{"formula": "Al7P2As5", "sg": "R3m", "xc": "LDA", "remark": "doubtful: it includes the strain energy of another functional's geometry", "formation energy from the elements [eV per atom]": -0.52}
{"formula": "Hg6SSe5", "sg": "Cm", "xc": "optB88-vdW", "formation energy from the elements [eV per atom]": -0.26}
{"formula": "ordered ZnS0.5Se0.25Te0.25", "sg": "P3m1", "case": "P3m1 order with 30% unlike pairs", "xc": "GGA-PBE", "remark": "doubtful: it includes the strain energy of another functional's geometry", "formation energy from the elements [eV per atom]": -0.64}
{"formula": "As2Te2S", "sg": "R3m", "xc": "LDA", "formation energy from the elements [eV per atom]": -0.06}
{"formula": "ZnIn2P2I2", "sg": "R3m", "xc": "r²SCAN", "remark": "doubtful: it includes the strain energy of another functional's geometry", "formation energy from the elements [eV per atom]": -0.26}
{"formula": "ZrW4C5", "sg": "P-6m2", "xc": "r²SCAN", "remark": "doubtful: it includes the strain energy of another functional's geometry", "formation energy from the elements [eV per atom]": -0.18}
{"formula": "Cu6InBi", "sg": "Pmm2", "xc": "PET-MAD-S 1.6 (machine-learned potential)", "formation energy from the elements [eV per atom]": 0.10}
{"formula": "ordered Ta0.5Nb0.5S4", "sg": "P422", "xc": "PET-MAD-S 1.6 (machine-learned potential)", "formation energy from the elements [eV per atom]": -0.70}
{"formula": "Ta2Nb2CN3", "sg": "I4/mmm", "xc": "PET-OMAD-S (machine-learned potential)", "formation energy from the elements [eV per atom]": -1.05}
{"formula": "NbC", "sg": "F-43m", "xc": "SCAN", "remark": "doubtful: it includes the strain energy of another functional's geometry", "formation energy from the elements [eV per atom]": -0.12, "measured": "NbC (face-centred cubic, Fm-3m): formation enthalpy = -140.6 kJ/mol"}
{"formula": "GaN", "sg": "P63/mmc", "xc": "LDA", "remark": "doubtful: it includes the strain energy of another functional's geometry", "formation energy from the elements [eV per atom]": -0.46, "measured": "GaN (P63mc): formation enthalpy = -37.7 kcal/mol (standard heat of formation extracted from N2 equilibrium pressure curve, equilibrium N2 pressure)"}
{"formula": "A15 V3Au", "sg": "Pm-3n", "xc": "GGA-PBEsol", "formation energy from the elements [eV per atom]": -0.09}
{"formula": "HfSiO4", "sg": "C2", "xc": "SevenNet-l3i5 (machine-learned potential)", "formation energy from the elements [eV per atom]": -3.01, "measured": "HfSiO4 (I41/amd): formation enthalpy = -2050 kJ/mol (powder, 298 K, drop solution calorimetry)"}
{"formula": "RbK5NiBi5", "sg": "Pmmn", "xc": "GGA-PBE", "formation energy from the elements [eV per atom]": -0.28}
{"formula": "ordered Hf0.25Ti0.75Si", "sg": "P21/m", "case": "P21/m order with 40% unlike pairs", "xc": "GGA-PBE", "formation energy from the elements [eV per atom]": -0.77}
{"formula": "WSeTe", "sg": "P-3m1", "xc": "PBE+D3(BJ)", "formation energy from the elements [eV per atom]": -0.28}
{"formula": "AuZnGa4", "sg": "Pmn21", "xc": "PET-OMat-S (machine-learned potential)", "formation energy from the elements [eV per atom]": -0.07}
{"formula": "ScZn2Te3Cl", "sg": "P-6m2", "xc": "PET-MAD-S 1.6 (machine-learned potential)", "formation energy from the elements [eV per atom]": -0.71}
{"formula": "CuPTe2", "sg": "P-4m2", "xc": "GGA-PBEsol", "formation energy from the elements [eV per atom]": 0.14}
{"formula": "Co3NiSi2", "sg": "Amm2", "xc": "GGA-PBE", "remark": "doubtful: it includes the strain energy of another functional's geometry", "formation energy from the elements [eV per atom]": -0.29}
{"formula": "K3SbS4", "sg": "R3c", "xc": "GGA-PBE", "formation energy from the elements [eV per atom]": -0.89}
{"formula": "Zr3HfO8", "sg": "P-43m", "xc": "GGA-PBEsol", "formation energy from the elements [eV per atom]": -3.56}
{"formula": "LiSi2C4", "sg": "Amm2", "xc": "GGA-PBEsol", "remark": "doubtful: it includes the strain energy of another functional's geometry", "formation energy from the elements [eV per atom]": 0.43}
{"formula": "NiAu7", "sg": "Fm-3m", "xc": "LDA", "remark": "doubtful: it includes the strain energy of another functional's geometry", "formation energy from the elements [eV per atom]": 0.12}